First-principles data

trigonal LaAgOSe (space group P3m1), using the LaAgOTe cell parameters / hybrid DFT (HSE06) / theoretical energy band gap 0.58 eV
Li2Co3TaO8 (space group R-3m), +2% uniaxial strain along [0001] / DFT (PBEsol) / average Poisson strain -0.483 %
AlTaO4 (space group C2/c) / DFT (PBE) / theoretical E$_g$ (direct) 3.424 eV
GeSb2Se2Te2, sheet, +2.25% uniaxial strain along a shortest lattice vector, other dimensions held / DFT (PBEsol) (remark: doubtful: the k-points may have missed a band edge, or a crossing of bands) / theoretical energy band gap 0.51 eV
monoclinic rhenium tungsten molybdenum oxide ReWMoO$_9$ (space group P2/m) / PET-OMat-S (machine-learned potential) / Hill-averaged shear modulus G$_H$ 105.7 GPa / aggregate Young's modulus Y (VRH) 261.4 GPa
rhombohedral lanthanum bismuth ruthenium oxide LaBi$_2$RuO$_6$ (space group R3) / SCAN / DOS near E$_F$ (about ±0.2 eV) 0.374 states/eV per atom / spin polarization near the Fermi level -99.97 % / maximum site-projected spin moment 0.795 μ_B
Ta2NbC3 (space group P-3m1) / PET-OMat-S (machine-learned potential) / elastic modulus C$_{44}$ 210.2 GPa / Hill-averaged Poisson ratio 0.260 / longitudinal wave speed c$_L$ in a polycrystal 6.681 km s⁻¹ / v$_t$ (polycrystal) 3.804 km s⁻¹ / Θ$_D$ (elastic) 561.0 K
TaNb2C3 (space group C2/m), C2/m order / PET-OMat-S (machine-learned potential) / Hill-averaged shear modulus G$_H$ 164.6 GPa / aggregate Young's modulus Y (VRH) 416.2 GPa / max. Γ phonon freq. (computed cell) 645.3 cm⁻¹ / ΔE vs. Immm order -0.118 meV/atom
Fe5Ni3 (space group Cmmm) / DFT-LDA (remark: doubtful) / DOS near E$_F$ (about ±0.2 eV) 1.363 states/eV per atom / spin polarization near the Fermi level 15.87 % / maximum site-projected spin moment 1.808 μ_B
tetragonal Au-In compound AuIn$_3$ (space group I4/mmm) / DFT (r2SCAN) (remark: doubtful: it includes the strain energy of another functional's geometry) / E$_f$ -0.02 eV atom⁻¹
rhombohedral Mg$_2$SiGeO$_6$ (space group R3) / DFT (PBEsol) (remark: doubtful: it includes the strain energy of another functional's geometry) / E$_f$ -2.56 eV atom⁻¹
hexagonal Os (osmium) (space group P6$_3$/mmc), -2% uniaxial deformation along [11$\bar{2}$0] / DFT (PBEsol) / wavenumber of the lowest-lying optical phonon at the Brillouin zone centre (negative if imaginary) 164.7 cm⁻¹
monoclinic Ru-Co-Ni compound RuCo$_5$Ni (space group Cm), +2.4% uniaxial deformation along [010] / DFT (PBE) / longest center-to-vertex distance in the Ni coordination polyhedron 2.589 Å / average Poisson strain -0.730 %
cubic scandium lead carbide Sc$_3$PbC (space group Pm$\bar{3}$m), -1.5% isotropic strain within the (001) plane / PET-MAD-S 1.6 (machine-learned potential) / strain energy E$_s$ 5.910 meV/atom / mean in-plane stress σ$_∥$ (positive = tensile) -3.516 GPa
anatase titanium(IV) oxide / DFT (PBE) / wavenumber of the lowest-lying optical phonon at the Brillouin zone centre (negative if imaginary) 118.6 cm⁻¹
trigonal MnCoAsCl (space group P3m1), external pressure of 4 GPa / AM05 / theoretical energy band gap 0.00 eV
CdInAlO4 (space group R3m) / DFT (r2SCAN) / theoretical energy band gap 1.56 eV
tetragonal CsTlGe$_2$Cl$_6$ (space group P4/mmm) / DFT (r2SCAN) / theoretical E$_g$ (direct) 0.719 eV
In2GeGa2Te5 (space group R3m) / DFT (r2SCAN) / DOS near E$_F$ (about ±0.2 eV) 0.389 states/eV per atom
monoclinic palladium chromium oxide PdCrO$_2$ (space group C2/m), -3% uniaxial deformation along [010] / DFT (PBE) / theoretical energy band gap 0.00 eV [observed: unstrained PdCrO2 (delafossite, paramagnetic, R-3m): band gap 0 eV (metallic, no gap)]
KBiAlTaO6 (space group P4mm) / DFT (PBE) (remark: doubtful) / electron effective mass 0.43 m_0
TiRu2IrO8 (space group P2/m), +1.6% uniaxial strain along [100], other dimensions held / DFT (PBE) / average nearest-neighbor distance 1.990 Å / shortest Ru–neighbor distance in the first coordination shell 1.976 Å / longest center-to-vertex distance in the Ru coordination polyhedron 2.004 Å
rhombohedral MgZnSi$_2$O$_6$ (space group R3) / DFT (PBE) / volume 9.2 Å^3/atom
orthorhombic Pt-Co-Ni compound Pt$_3$CoNi$_8$ (space group Pmmm) / EAM (force field) / wavenumber of the lowest-lying optical phonon at the Brillouin zone centre (negative if imaginary) 76.35 cm⁻¹